rMS-RPBEl predicts that SnCs2BrI3 (Immm) has a calculated smallest direct gap of 1.055 eV.
HSE12s gives the ordered CdS0.2Te0.8 (100) surface (I-4m2) (film thickness 4.5 Å) a calculated smallest direct gap of 2.414 eV.
HSEsol gives a sheet of ZrSHBr (R3m) (thickness of 2 layers) a calculated smallest direct gap of 1.364 eV.
DFT-PBEsol predicts that the (10-10) surface of Be3ZnCd2Se3Te3 (P31m) (6.1 Å film) has a calculated smallest direct gap of 2.036 eV.
DFT-PBEsol gives CsClF2 (C2/m) a calculated smallest direct gap of 3.767 eV.
HSE03 predicts that Ga5PAs3Sb (Imm2) has a calculated smallest direct gap of 0.951 eV.
HSE06+D3 gives a sheet of ordered HfS0.5Se1.5 (P2/m) (1 layer thick) a calculated smallest direct gap of 1.427 eV and a hole mass (harmonic mean over directions) of 0.202 m_e. When bulk HfS0.5Se1.5 (alloy, P-3m1) is measured, the band gap is 1.35 eV (300 K, optical absorption edge).
hybrid DFT (HSE06) gives a (101) film of PtTe (roughly 14 Å in thickness, outermost Te sites occupied by O) a calculated smallest direct gap of 1.133 eV.